Computed values

r²SCANh gives MgZn3TeS3 (space group R3m) a formation energy of -1.02 eV per atom.

r²SCAN+rVV10 gives ZnGa2SnAs2P2 (space group C2) a formation energy of -0.35 eV per atom.

r2SCAN gives Mo7Se8 (space group P-1) a formation energy of -0.55 eV per atom.

r2SCAN gives Sc₅Te₄Se₄ (space group P1̄, no. 2) a formation energy of -1.57 eV per atom.

As measured, SmF3 (Pnma) has a formation enthalpy of -1669 kJ/mol, or -4.325 eV/atom (298.15 K, calorimetry). r2SCAN gives SmF₃ (space group Pnma, no. 62) a formation energy of -4.49 eV per atom.

r²SCAN+rVV10 gives TlZr₂AsSe₂ (space group R3̄m, no. 166) a formation energy of -1.26 eV per atom.

r2SCAN predicts that BaPbScTaO6 (space group R3m) has a formation energy of -3.05 eV per atom.

HSE06 predicts that CuSi₂BN₄ (space group Pmn2₁, no. 31) has a formation energy of -0.81 eV per atom.

r2SCAN predicts that SrW₆O₁₂ (space group R3̄, no. 148) has a formation energy of -2.22 eV per atom.

r²SCAN+rVV10 predicts that Na₁₇CaMg₁₈IrBi₁₇ (space group P4mm, no. 99) has a formation energy of -0.48 eV per atom.

r2SCAN gives Ca4Si3B18 (space group I-4m2) a formation energy of -0.41 eV per atom.

r²SCAN+rVV10 gives MoZn15 (space group P-6m2) a formation energy of 0.03 eV per atom.

r2SCAN predicts that Bi₂Cu₄Sc₃O₆ (space group P3̄m1, no. 164) has a formation energy of -1.99 eV per atom.

r2SCAN gives CuIrO₄ (space group Cmmm, no. 65) a formation energy of -0.74 eV per atom.

r2SCAN gives ZnPt₂Ru₃O₁₂ (space group Cmm2, no. 35) a formation energy of -1.00 eV per atom.

r²SCAN+rVV10 gives chalcopyrite-ordered InGaAs₂ a formation energy of -0.39 eV per atom.